Calculated properties

| Crystal | Symmetry | Case | Method | Volume [Å³ per atom] | lab value |
|---|---|---|---|---|---|
| cristobalite-like germanium diselenide | I-42d | - | rev-vdW-DF2 | 27 | - |
| tetragonal ordered PbSi1.5Ge2.5 | I-4m2 | - | PET-MAD-S 1.6 (machine-learned potential) | 25 | - |
| fcc scandium dihydride | - | - | r²SCAN | 9 | volume 9.12 Å³/atom (diffraction) |
| monoclinic Al3In2NAs4 | Cm | - | r²SCAN | 22 | - |
| orthorhombic CeNO4 | Cmcm | -3% uniaxial strain along [100] | GGA-PBE | 17 | - |
| hexagonal ReMoSe4 | P-6m2 | - | rev-vdW-DF2 | 20 | - |
| rhombohedral Hg3CdMg2O6 | R3 | - | r²SCAN | 15 | - |
| orthorhombic Mo2VTaP4 | Pmm2 | - | GGA-PBEsol | 14 | - |
| MnP-type platinum silicide | - | +3% uniaxial strain along [001] | revPBE | 16 | unstrained PtSi (Pnma): volume 14.79 Å³/atom (diffraction) |
| trigonal MoZrN2 | P-3m1 | +1.5% biaxial strain in the (0001) plane | GGA-PBEsol | 11 | - |
| LaTi2ScO6 | Cm | - | vdW-DF-C09 | 12 | - |
| orthorhombic SnSi11 | C222 | -0.75% biaxial strain in the (001) plane | PET-MAD-S 1.6 (machine-learned potential) | 16 | - |
| B1 scandium nitride | - | - | r²SCAN+rVV10 | 11 | volume 10.94 Å³/atom (diffraction) |
| orthorhombic SnCoH3 | Cmcm | -1.5% uniaxial strain along [001] | PBE+D3(BJ) | 10 | - |
| wurtzite AlAs | P63mc | - | MS2 | 23 | AlAs (F-43m): volume 22.67 Å³/atom (diffraction) |
| HgMg2SeTe2 | P3m1 | - | PET-OMAD-S+D3(BJ) (machine-learned potential) | 30 | - |